DFT results

When Ti2PtNiSi2 (space group #160) (uniaxial strain ∥ [11-20]: +2.4%) is calculated with SCAN+rVV10, the volume per atom is 15.5 Å3/atom.

We ran PET-OMat-S (machine-learned potential) on YAsSb (space group #129) and found that its volume per atom is 25.2 Å3/atom.

We ran PET-MAD-S 1.6 (machine-learned potential) on Ga8Si3GeO4 (space group C2) and found that its volume per atom is 16.7 Å3/atom.

When CaMnAl6 (space group P4/mmm) is calculated with MACE-MPA-0 (machine-learned potential) (remark: doubtful: it relaxed to a cell whose proportions differ from the given one's by over 8%), the volume per atom is 19.3 Å3/atom.

When Fe10CoNi (space group #2) is calculated with PBEsol, the volume per atom is 11.1 Å3/atom.

We ran MACE-MPA-0 (machine-learned potential) on triuranium silicide (space group #139) and found that its volume per atom is 18.9 Å3/atom. In the lab, U3Si (Pm-3m) shows a volume of 20.52 Å³/atom (diffraction).

When FrAgCu2S2 (space group #15) (C2/c atomic arrangement) is calculated with r²SCAN, the volume per atom is 29.7 Å3/atom.

We ran r²SCAN on Si2CN4 (space group #41) (uniaxial strain ∥ [010]: -0.5%) and found that its volume per atom is 13.2 Å3/atom.

When La2AlSi2 (space group Immm) is calculated with r²SCAN, the volume per atom is 23.6 Å3/atom.

We ran MACE-MPA-0 (machine-learned potential) on YbCd2P2 (space group #164) and found that its volume per atom is 22.6 Å3/atom.

We ran PBEsol on SrTaO2 (space group #12) (remark: doubtful: it relaxed to a cell whose proportions differ from the given one's by over 8%) and found that its volume per atom is 13.0 Å3/atom.

We ran OFR2 on Al2Zr2TeSe (space group #99) ((110)-plane biaxial strain: +2%) and found that its volume per atom is 21.8 Å3/atom.

We ran r2SCAN+rVV10 on MgTl2P2 (space group #194) and found that its volume per atom is 23.8 Å3/atom.

We ran r²SCAN on Ti2Mo2Ru (space group #139) (uniaxial strain ∥ [100]: -1.2%) and found that its volume per atom is 15.1 Å3/atom.

We ran PBEsol on Mg3Y4Sn (space group #166) and found that its volume per atom is 25.9 Å3/atom.

When LaCr2Si2 (space group #139) is calculated with r²SCAN, the volume per atom is 18.7 Å3/atom.